DFT results

Formula; Symmetry; System; Method; Remark; Calculated direct gap E_g,dir [eV]; measured
In3AlP4; R3m; +2% biaxial strain in the (0001) plane; hybrid DFT (HSE06); -; 1.749; In3AlP4 (alloy, P63mc): band gap 2.05 eV (nanostructure, 300 K, cathodoluminescence)
sphalerite (zinc(II) sulfide); -; (110) plane strained biaxially by +1.5%, remaining dimensions unchanged; HSE06@PBE; -; 3.184; unstrained ZnS (zincblende, F-43m): band gap 3.7 eV (300 K)
Ge2SiN4; R3m, No. 160; ε_biax = +0.75% in the (0001) plane; PBE0@PBE; -; 3.738; -
Pb2AlNbO6; P4/mmm, No. 123; -; GLLB-SC; -; 2.225; -
GeSi2; Cm, No. 8; uniaxial strain ∥ [100]: -1%; HSE06@PBE; -; 0.992; -
CdZnSeTe; R3m, No. 160; (10-10) plane strained biaxially by +2.4%, remaining dimensions unchanged; hybrid DFT (HSE06); doubtful: the step to a band edge, which was taken from another method's bands, may not hold here; 0.711; -
Hg2GeSe4; I-4, No. 82; ε_biax = +1.5% in the (100) plane; DFT (LDA); -; 0.258; unstrained Hg2GeSe4 (I-4): band gap 1.17 eV (powder, UV-vis diffuse reflectance)
Pb4Se3S; Pm-3m, No. 221; -; hybrid DFT (HSE06); -; 0.845; -
Ga4TeSe3; P3m1, No. 156; under uniaxial strain of -2.25% in the [1-100] direction, other dimensions fixed; MS2; -; 0.766; -
Li6InAuS4; R-3, No. 148; -; DFT-PBEsol; -; 1.409; -
vanadia; Pbam, No. 55; at the lattice parameters of Ta2O5; r²SCAN0; doubtful: a control may not isolate what it is meant to, or may not be quite as described; 3.358; unstrained V2O5 (Pmmn): smallest direct gap 2.3 eV (powder, diffuse reflectance)
MgZn5O6; Cm, No. 8; under uniaxial strain of -3% in the [100] direction, other dimensions fixed; DFT (r2SCAN); -; 1.686; -
KScHf2O6; P4/mmm, No. 123; -; revTPSS; -; 2.282; -
bismuth cobaltate; P4mm, No. 99; at 5 GPa; DFT (r2SCAN); -; 0.681; -
zinc-blende aluminium antimonide; -; at 4.5 GPa; GW (G0W0@PBE); -; 2.830; AlSb (zincblende, F-43m) at ambient pressure: smallest direct gap 2.3 eV (295 K, critical point E0, electroreflectance)
MoWS4; P-6m2, No. 187; ε_biax = +1% in the (0001) plane; PBE+D3(BJ); -; 1.432; unstrained MoWS4 (alloy, P63/mmc): smallest direct gap 1.85 eV (photoluminescence)
B-tantalum(V) oxide; C2/c, No. 15; at 4 GPa; HSE06@PBE; -; 5.347; Ta2O5 (Amm2) at ambient pressure: band gap 4.0 eV (powder, diffuse reflectance)
monoclinic hafnium dioxide; -; (001) plane strained biaxially by +2%, remaining dimensions unchanged; PW91; -; 3.973; unstrained HfO2 (monoclinic, P21/c): smallest direct gap 5.61 eV (powder, 300 K, diffuse reflectance)
cubic perovskite lead titanium oxide; -; -; DFT-PBEsol; -; 1.605; -
ScGaN2; P3m1, No. 156; -; GW (G0W0@PBE); -; 2.853; -
PbZnTe2; P6_3mc, No. 186; -; HSE06@PBE; -; 1.626; -
Hf2ZrSnS8; I-42m, No. 121; -; DFT (r2SCAN); -; 1.591; -
Pb2SSe; -; 2D slab, both in-plane lattice constants changed by +0.75%; GLLB-SC; -; 2.432; -
CaSrHf2O6; P4/mmm, No. 123; at 3 GPa; HSE06@PBE; -; 5.901; -
Li3N; P6/mmm; -1% biaxial strain in the (0001) plane; DFT (LDA); -; 1.380; -
wurtzite aluminium nitride; -; -; WC; -; 4.274; band gap 6.28 eV
lead hafnium oxide; Pbam, No. 55; uniaxial strain ∥ [010]: +1%; HSE06@PBE; -; 3.706; unstrained PbHfO3 (perovskite, Pbam): band gap 3.4 eV (optical measurement)
Ga6NP5; C222, No. 21; ε_biax = -1.2% in the (001) plane; DFT-PBE; -; 0.773; -
zinc-blende SiGe; F-43m, No. 216; (110) plane strained biaxially by +2.4%, remaining dimensions unchanged; PBE+rVV10L; -; 0.743; -
rock-salt lithium chloride; -; ε_biax = +2.4% in the (110) plane; PBE+D2; -; 6.249; unstrained LiCl (Fm-3m): band gap 9.4 eV
WMo2S6; Cm, No. 8; under uniaxial strain of +1.5% in the [010] direction, other dimensions fixed; PBE+D3(BJ); -; 1.230; -
Mo3WS8; -; sheet, +1.6% biaxial strain in its plane; GLLB-SC; -; 1.998; -